DFT results

Formula & Symmetry & System & Method & Remark & Result & experiment \\
\hline
skutterudite iridium triarsenide & - & - & r²SCANh & - & bulk modulus 151 GPa & bulk modulus 150 GPa (skutterudite) \\
monoclinic disodium trititanate (Na$_2$Ti$_3$O$_7$) & P2$_1$/m & - & LDA & - & formation energy -3.07 eV per atom & formation enthalpy -850 kcal/mol (298 K) \\
CrCl2 & Pnnm & - & r²SCAN0 & - & calculated least direct gap 4.93 eV & - \\
spinel-type potassium cadmium cyanide & - & - & BEEF-vdW & - & elastic constant C33 20.5 GPa; elastic constant C44 2.1 GPa; elastic constant C66 2.1 GPa & - \\
half-Heusler titanium nickel stannide & F-43m & - & r²SCAN+D3 & - & isotropic shear modulus 79.3 GPa; isotropic Young's modulus 201 GPa; isotropic Poisson's ratio 0.265; elastic constant C11 257 GPa; elastic constant C12 85.2 GPa; elastic constant C13 85.2 GPa & shear modulus 67.5 GPa (half-Heusler, isotropic polycrystal, printed as c44, RUS), Young's modulus 171.6 GPa (half-Heusler, polycrystal, RUS), Poisson's ratio 0.271 (half-Heusler, polycrystal, hot-pressed) \\
epsilon-Cu$_3$Sn & Cmcm & - & HSEsol & - & formation energy -0.07 eV per atom & Cu3Sn (ε): formation enthalpy -0.0777 eV/atom \\
BiCu3O2(SeO3)2Cl & Pmmn & - & revPBE & - & electronic permittivity 6.15 & - \\
α-Sn & Fd-3m & - & r²SCAN+D3 & - & TO phonon at Γ 192 cm⁻¹; LO phonon at Γ 192 cm⁻¹ & zone-centre TO phonon 197 cm⁻¹ (α, 300 K), zone-centre LO phonon 6 THz (α, 90 K, inelastic neutron scattering) \\
tetragonal CsPb$_2$Br$_5$ & - & on the r2SCAN+rVV10 structure & PBE0 & - & calculated least direct gap 4.80 eV & - \\
tetragonal BaCuTeF & P4/nmm & - & AM05 & - & lattice constant a 4.369 Å; lattice constant c 9.358 Å & a = 4.43, c = 9.371 Å (cell quoted from ICSD entry 245624) \\
monoclinic NaSb & P2$_1$/c & - & HSEsol & - & calculated least direct gap 1.11 eV & band gap 0.82 eV \\
monoclinic AuTeI & P2$_1$/c & on the r2SCAN+rVV10 structure & PBEsol with ACBN0's U's & - & calculated band gap 0.90 eV & optical gap 0.9 eV (approximate value, spectral reflectance) \\
hexagonal Eu$_9$MgB$_{20}$O$_{41}$S$_2$ & P6$_3$/m & - & r²SCAN & - & cohesive energy 6.53 eV per atom & - \\
monoclinic CaTe$_2$O$_5$ & P2$_1$/c & - & revPBE+D3 & - & lattice constant a 9.390 Å; lattice constant b 5.657 Å; lattice constant c 11.122 Å; cell angle β 115.64 degrees & - \\
rock-salt calcium monosulfide & Fm-3m & - & vdW-DF2 & - & calculated least direct gap 3.28 eV & smallest direct gap 5.3 eV \\
tetragonal vanadyl molybdate (VMoO$_5$) & P4/n & - & revPBE+D3 & D3 may have made this false & lattice constant a 6.548 Å; lattice constant c 4.345 Å & a = 6.608, c = 4.265 Å \\